Calculated properties

- hexagonal close-packed Pt: GGA-PBEsol elastic constant C44 19.48 GPa
- Pd-Ni compound PdNi2 (P-3m1): PET-OMat-S (machine-learned potential) elastic constant C44 70.96 GPa
- YInN2 (R-3m): PET-MAD-S 1.6 (machine-learned potential) elastic constant C44 67.44 GPa, Poisson's ratio (Hill average) 0.301, longitudinal speed of sound in a polycrystal 6.465 km/s, transverse speed of sound in a polycrystal 3.448 km/s, elastic Debye temperature 481.6 K
- CuAu-I ordered InGaAs2 (P-4m2): vdW-DF (remark: doubtful) elastic constant C44 35.56 GPa, Poisson's ratio (Hill average) 0.256, Vickers hardness (empirical estimate) 4.101 GPa, longitudinal speed of sound in a polycrystal 4.124 km/s, transverse speed of sound in a polycrystal 2.364 km/s, elastic Debye temperature 255.8 K
- Au3NbSe4 (P-43m): GGA-PBEsol elastic constant C44 11.26 GPa
- rhombohedral GeTe: MACE-MPA-0 (machine-learned potential) elastic constant C44 13.78 GPa, Poisson's ratio (Hill average) 0.292, longitudinal speed of sound in a polycrystal 2.957 km/s, transverse speed of sound in a polycrystal 1.602 km/s, elastic Debye temperature 174.1 K [experiment: Poisson's ratio 0.25 (rhombohedral, ceramic, 300 K, derived from ultrasonic sound velocities), longitudinal speed of sound 2.98 km/s (polycrystal, 300 K, resonant ultrasound), transverse speed of sound 1.74 km/s (polycrystal, 300 K, resonant ultrasound), Debye temperature 205 K (trigonal, distorted NaCl, calorimetric, three-dimensional Debye fit, 50 K to room temperature)]
- Ni-Pt-Al compound NiPtAl5 (R3m): EAM (force field) (remark: doubtful: it relaxed to a cell whose proportions differ from the given one's by over 8%) elastic constant C44 33.51 GPa, Poisson's ratio (Hill average) 0.324, longitudinal speed of sound in a polycrystal 4.836 km/s, transverse speed of sound in a polycrystal 2.468 km/s, elastic Debye temperature 331.0 K
- Sc3C2I (P-3m1): PET-OMAD-S (machine-learned potential) elastic constant C44 62.40 GPa, Poisson's ratio (Hill average) 0.197, longitudinal speed of sound in a polycrystal 6.355 km/s, transverse speed of sound in a polycrystal 3.905 km/s, elastic Debye temperature 504.9 K
- InAuSeTe (P3m1): SevenNet-l3i5 (machine-learned potential) elastic constant C44 2.92 GPa, Poisson's ratio (Hill average) 0.430, longitudinal speed of sound in a polycrystal 2.790 km/s, transverse speed of sound in a polycrystal 0.979 km/s, elastic Debye temperature 104.6 K
- Pt-In compound PtIn2 (I4/mcm), constrained to the PtTl2 lattice: PET-OMat-S (machine-learned potential) elastic constant C44 4.02 GPa, Poisson's ratio (Hill average) 0.366, longitudinal speed of sound in a polycrystal 2.479 km/s, transverse speed of sound in a polycrystal 1.139 km/s, elastic Debye temperature 133.3 K
- FeCo2Ni (P3m1): MACE-MPA-0 (machine-learned potential) elastic constant C44 50.78 GPa, Poisson's ratio (Hill average) 0.331, longitudinal speed of sound in a polycrystal 5.553 km/s, transverse speed of sound in a polycrystal 2.791 km/s, elastic Debye temperature 415.6 K
- In3NPAs (P3m1): PET-MAD-S 1.6 (machine-learned potential) elastic constant C44 25.76 GPa, Poisson's ratio (Hill average) 0.320, Vickers hardness (empirical estimate) 4.621 GPa, longitudinal speed of sound in a polycrystal 4.539 km/s, transverse speed of sound in a polycrystal 2.335 km/s, elastic Debye temperature 274.1 K
- VWN (vanadium tungsten nitride) (P4/nmm): PET-OMAD-S (machine-learned potential) elastic constant C44 115.4 GPa, Poisson's ratio (Hill average) 0.306, longitudinal speed of sound in a polycrystal 6.172 km/s, transverse speed of sound in a polycrystal 3.263 km/s, elastic Debye temperature 490.3 K
- BaCaHf2O6 (P4/mmm): MACE-MPA-0 (machine-learned potential) elastic constant C44 66.02 GPa, Poisson's ratio (Hill average) 0.275, longitudinal speed of sound in a polycrystal 6.184 km/s, transverse speed of sound in a polycrystal 3.444 km/s, elastic Debye temperature 470.2 K
- Fe-Co-Pd compound Fe2Co3Pd3 (P-4m2): PET-OMat-S (machine-learned potential) elastic constant C44 98.15 GPa, Poisson's ratio (Hill average) 0.308
- Sc2AlN3 (scandium aluminum nitride) (R3): SevenNet-l3i5 (machine-learned potential) elastic constant C44 106.5 GPa, Poisson's ratio (Hill average) 0.326, longitudinal speed of sound in a polycrystal 8.237 km/s, transverse speed of sound in a polycrystal 4.188 km/s, elastic Debye temperature 599.4 K
- GaAl2P3 (gallium aluminum phosphide) (I-4m2): GFN1-xTB (tight binding) elastic constant C44 47.51 GPa, Poisson's ratio (Hill average) 0.267, Vickers hardness (empirical estimate) 5.585 GPa, longitudinal speed of sound in a polycrystal 6.496 km/s, transverse speed of sound in a polycrystal 3.664 km/s, elastic Debye temperature 434.7 K
- In4GaAlAs6 (indium gallium aluminum arsenide) (P3m1): GGA-PBEsol (remark: doubtful) elastic constant C44 23.81 GPa, Poisson's ratio (Hill average) 0.299, Vickers hardness (empirical estimate) 4.141 GPa, longitudinal speed of sound in a polycrystal 4.258 km/s, transverse speed of sound in a polycrystal 2.279 km/s, elastic Debye temperature 254.7 K
- Mo-Ru compound MoRu3 (Pm-3m): GGA-PBEsol elastic constant C44 241.1 GPa, Poisson's ratio (Hill average) 0.269, longitudinal speed of sound in a polycrystal 6.881 km/s, transverse speed of sound in a polycrystal 3.869 km/s, elastic Debye temperature 534.2 K
- rock-salt VN: LDA elastic constant C44 133.8 GPa, Poisson's ratio (Hill average) 0.282, longitudinal speed of sound in a polycrystal 9.587 km/s, transverse speed of sound in a polycrystal 5.280 km/s, elastic Debye temperature 864.2 K [experiment: Debye temperature 420 K (B1, calorimetric, computed per mole of metal atoms, not per mole of all atoms, low-temperature specific heat); VN (Fm-3m): C44 133 GPa (film, line-focus acoustic microscopy), Poisson's ratio 0.256 (film, VRH average of measured elastic constants)]
- Mg-Lu compound Mg3Lu (Pm-3m): GGA-PBEsol elastic constant C44 41.74 GPa, Poisson's ratio (Hill average) 0.335
- SnSi2CGe2 (P3m1): GGA-PBE elastic constant C44 33.62 GPa
- K2CdZnAs2 (potassium cadmium zinc arsenide) (P-6m2): PET-MAD-S 1.6 (machine-learned potential) (remark: doubtful: the cell is unstable against strain in DFT) elastic constant C44 15.48 GPa, Poisson's ratio (Hill average) 0.230, longitudinal speed of sound in a polycrystal 3.984 km/s, transverse speed of sound in a polycrystal 2.358 km/s, elastic Debye temperature 255.8 K
- Ba2HfNbO6 (barium hafnium niobium oxide) (P4/mmm): MACE-MPA-0 (machine-learned potential) elastic constant C44 67.98 GPa, Poisson's ratio (Hill average) 0.278, longitudinal speed of sound in a polycrystal 6.012 km/s, transverse speed of sound in a polycrystal 3.336 km/s, elastic Debye temperature 452.4 K